Simulation summary

r2SCAN+D3(BJ) gives Hg$_3$Mg$_6$Se$_4$S$_2$Te$_3$ (Cm) a calculated band gap E$_g$ of 0.80 eV.

GAM predicts that Cs$_2$PoI$_6$ (111) (Fm-3m) (13.5 Å thick) has a calculated band gap E$_g$ of 1.64 eV.

BEEF-vdW predicts that Au$_2$CuIn (100) (I4/mmm) (4.2 Å thick) has a calculated band gap E$_g$ of 0.00 eV.

HSEsol predicts that the (001) surface of YScIr (Pnma) (12.8 Å film) has a calculated band gap E$_g$ of 0.00 eV.

HSE06 predicts that the (0001) surface of RhCo3 (P63/mmc) (8.1 Å film) has a calculated band gap E$_g$ of 0.00 eV.

GGA-PBEsol gives MnCo$_2$In (Fm-3m) a calculated band gap E$_g$ of 0.00 eV.

HSE06 predicts that Nb$_6$ZrV$_2$Cr$_3$ (Cmmm) has a calculated band gap E$_g$ of 0.00 eV.

EV93 gives a 2D sheet of SnO (tin monoxide) (Pca2$_1$) (thickness 1 layer) a calculated band gap E$_g$ of 2.88 eV. In experiments on SnO (P4/nmm), the optical gap is 4.2 eV (nanostructure, 1 layer, electron energy-loss onset).

HSE03 gives In$_3$Te (P4/mmm) a calculated band gap E$_g$ of 0.00 eV.

r2SCAN+SOC gives Ti$_2$Ir$_2$SiGe (P-6m2) a calculated band gap E$_g$ of 0.00 eV.

HSE06 gives RbLiBr$_2$ (100) (Immm) (10.7 Å thick) a calculated band gap E$_g$ of 5.02 eV.

HSE06 predicts that YNiGe$_2$ (100) (Cmcm) (6.1 Å thick) has a calculated band gap E$_g$ of 0.00 eV.

sX-LDA gives PdAsS (001) (P2$_1$3) (5.9 Å thick) a calculated band gap E$_g$ of 0.00 eV.

GGA-PBEsol predicts that GaAl$_3$BAs$_5$ (100) (Imm2) (7.7 Å thick) has a calculated band gap E$_g$ of 0.36 eV.

WC gives La$_2$S$_3$ (lanthanum sulfide) (R-3c) a calculated band gap E$_g$ of 2.58 eV. Experimentally, La2S3 (phase not stated) has a band gap of 2.91 eV.

HSE06 gives the (311) surface of purple plague (AuAl2) (Fm-3m) (16.3 Å film) a calculated band gap E$_g$ of 0.00 eV. Experiment gives bulk AuAl2 (Fm-3m) a band gap of 0 eV (a metal, no gap).